Computed values

tetragonal titanium arsenide [P4/nmm] was studied in MS1, where its volume equals 16.9 Å³ per atom.
F [Fmmm] (at 3 GPa) was studied in PBEsol+D3, where its volume equals 11.8 Å³ per atom.
rhombohedral Pd₃Si₂ [R3̄m] (-2.4% equibiaxial strain in (0001)) was studied in TM, where its volume equals 13.6 Å³ per atom.
Within DFT (PBEsol), rhombohedral Hf₂TiN₂ [R3m] is found to have a volume of 12.8 Å³ per atom.
monoclinic Cs₃Rb₅Te₄ [Pm] was studied in DFT-LDA, where its volume equals 43.2 Å³ per atom.
Within r2SCAN meta-GGA, hexagonal Mg₂LaHgP₃ [P6₃/mmc] ([112̄0] axis strained uniaxially by +2.4%) is found to have a volume of 24.4 Å³ per atom.
trigonal GeSi₁₀C [P3m1] (-1% equibiaxial strain in (0001)) was studied in HSE12s, where its volume equals 18.3 Å³ per atom.
Within vdW-DF2, rhombohedral SrYAlGa₃ [R3m] is found to have a volume of 23.2 Å³ per atom.
monoclinic MgCu₂SiSeTe₃ [Cm] (+1.5% equibiaxial strain in (001)) was studied in PET-MAD-S 1.6 (machine-learned potential), where its volume equals 26.5 Å³ per atom.
orthorhombic titanium dioxide [Pna2₁] was studied in r²SCAN+rVV10, where its volume equals 23.9 Å³ per atom. When TiO2 (P42/mnm) is measured, the volume is 10.41 Å³/atom (diffraction).
Within DFT (PBEsol), tetragonal La₂CdCu [P4/mmm] is found to have a volume of 25.7 Å³ per atom.
AlB2-type HfB2 [P6/mmm] (-1% uniaxial strain along [1-100]) was studied in SOGGA, where its volume equals 9.6 Å³ per atom. When unstrained HfB2 (P6/mmm) is measured, the volume is 9.90 Å³/atom (diffraction).
Within DFT (PBEsol), tetragonal CaRh₂P₂ [I4/mmm] is found to have a volume of 15.3 Å³ per atom.
Within r2SCAN meta-GGA, YScAg2Ge2 [P3m1] is found to have a volume of 19.9 Å³ per atom.
Within DFT-LDA, V3Al [Pm-3n] (remark: doubtful) is found to have a volume of 13.0 Å³ per atom.
rhombohedral LiBiS₂ [R3̄m] was studied in r²SCAN+D4, where its volume equals 21.1 Å³ per atom.
Within OFR2, tetragonal BaSr₂Zn [P4/mmm] is found to have a volume of 42.1 Å³ per atom.
InAsS4 [I-4] was studied in r2SCAN meta-GGA, where its volume equals 26.3 Å³ per atom.
Within DFT (PBEsol), monoclinic Zn₂PbSeS₃ [Cm] is found to have a volume of 23.0 Å³ per atom.
orthorhombic GaAlPBi [Pmm2] was studied in DFT (PBEsol), where its volume equals 25.5 Å³ per atom.
Ba3Pd3Zn3GaSi2 [Cm] was studied in PET-OMAD-S (machine-learned potential), where its volume equals 23.1 Å³ per atom.
Within MACE-MPA-0 (machine-learned potential), orthorhombic Mo₃Cr [Immm] is found to have a volume of 14.8 Å³ per atom.
hexagonal aluminum diboride [P6/mmm] was studied in DFT-LDA, where its volume equals 8.3 Å³ per atom.
Within WC, stannite Ag₂ZnSiS₄ is found to have a volume of 20.2 Å³ per atom.